First-principles data

r2SCAN+U+rVV10 gives NiTeO4 (P21/c) a calculated smallest direct gap of 1.77 eV and a calculated band gap with SOC of 1.77 eV.
HSE06 predicts that clinopyroxene CaZnGe2O6 (C2/c, no. 15) has a calculated band gap E_g of 4.51 eV.
r2SCAN predicts that tetragonal CaLaCo4Ge4 (P4/mmm, no. 123) has a formation energy from the elements of -0.46 eV atom⁻¹.
r2SCAN predicts that the (11-20) monoclinic Hg8Zn7TiO16 surface (C2/m, no. 12) has a surface energy γ of 0.37 J m⁻².
the study of a defect in HSE06 (with r2SCAN's lattice and size correction) gives As replacing Si (As_Si) in β-Si3N4 a HSE06 donor charge transition level below the conduction band minimum of 2.61 eV, an E_A − E_VBM of the defect (HSE06) of 3.15 eV and a deepest defect level from the nearest band edge (HSE06) of 2.61 eV.
HSE06 predicts that monoclinic Tl2Ti4SbO4(PO4)5 (C2, no. 5) has a calculated band gap E_g of 4.13 eV.
r2SCAN predicts that an O interstitial defect (O_i) in orthorhombic Ca4Pd3Cu (Pmm2, no. 25) has a V(host + one O atom) − V(host) of 2.4 Å³ and an O-induced change in net cell magnetic moment (one atom added) of 0.00 μ_B.
PBEsol predicts that Hf3GaN (Cmcm) has a weighted surface energy of the Wulff shape of 2.165 J m⁻², a proportion of the equilibrium particle surface occupied by the dominant facet type of 37 %, a particle flatness (Wulff model) of 1.06, an elongation of the crystal's equilibrium form of 1.04, a sphericity of the Wulff shape of 0.94 and a formation energy at a particle size of 5 nm of -0.833 eV atom⁻¹.
RPBE gives the (211) tetragonal Ni2B surface (I4/mcm, no. 140) (slab: large) a NH3 adsorption energy (RPBE) of -0.71 eV and a difference in adsorption energies ΔΔE_ads(H2O − NH3) at the RPBE level of 0.419 eV.
r2SCAN+rVV10 gives tetragonal SrGaAlSe4 (P4/nbm, no. 125) a total magnetic moment per atom of 0.00 μB/atom.
r2SCAN+rVV10, against HSE06's band edges gives interstitial F in InSiTe3 (P-31m) an E_C − E_D of 0.60 eV, an acceptor ionization energy ΔE_A from the valence band edge of 0.36 eV and a deepest defect level measured from the nearest band edge of 0.36 eV.
r2SCAN, against HSE06's band edges predicts that Mn replacing Ti (Mn_Ti) in orthorhombic Ti3SnO8 (Immm, no. 71) has an acceptor ionization energy ΔE_A from the valence band edge of 2.13 eV and a deepest defect level measured from the nearest band edge of 1.25 eV.
r2SCAN predicts that USbSe4 (C2/m) has a shear modulus of 11 GPa and a modulus of elasticity of 29 GPa.
r2SCAN+rVV10 predicts that orthorhombic Hg2CdSeS2 (Cmc2_1, no. 36) has a calculated band gap E_g of 0.25 eV.
r2SCAN+rVV10 predicts that the (001) surface of Sc2Cl3 (C2/m) (remark: about 0.9 eV less on a face of like energy) has an electron affinity (semilocal DFT) of 4.10 eV and a semilocal ionisation potential IP = E_vac − E_V of 4.82 eV.
HSE06 predicts that hexagonal ordered InTe0.5S0.5 (P-6m2, no. 187) has a calculated band gap E_g of 0.66 eV.
derived from HSE06+D3, and from the study of doping limits (r2SCAN, against HSE06's band edges) gives orthorhombic AgCd2AlSe4 (Pmn2_1, no. 31) a width of the Fermi-level window between the doping limits of 1.17 eV.
r2SCAN gives monoclinic UMnZn2 (P2_1/m, no. 11) a formation energy from the elements of -0.09 eV atom⁻¹.
r2SCAN+rVV10 predicts that the (310) tetragonal La5SnSe4 surface (I4/m, no. 87) has a WF of 2.71 eV.
r2SCAN gives orthorhombic LaNi12B6 (Cmc2_1, no. 36) a total magnetic moment per atom of 0.00 μB/atom.
r2SCAN gives rhombohedral Hf16C5N3 (R-3m, no. 166) a total magnetic moment per atom of 0.04 μB/atom.
Measurements on SrTiO3 (I4/mcm) find a band gap of 3.26 eV (perovskite, single crystal, 3 K, optical absorption). HSE06 gives tetragonal SrTiO3 (I4/mcm) a calculated smallest direct gap of 3.39 eV.
r2SCAN gives the (211) orthorhombic LuPt2Si surface (Pnma, no. 62) a WF of 4.36 eV.
r2SCAN predicts that the (20-1) alpha-Zr2O(PO4)2 surface has a surface energy γ of 0.73 J m⁻².